Computed values

compound	symmetry	system	experiment	functional	atomic volume [Å3/atom]
TiSi	#65	+2% uniaxial strain along [001]	-	PBEsol	14.2
NdMn2Si2	#139	+0.75% uniaxial strain along [110]	unstrained NdMn2Si2 (I4/mmm): volume = 16.80 Å³/atom (diffraction)	PBEsol	15.7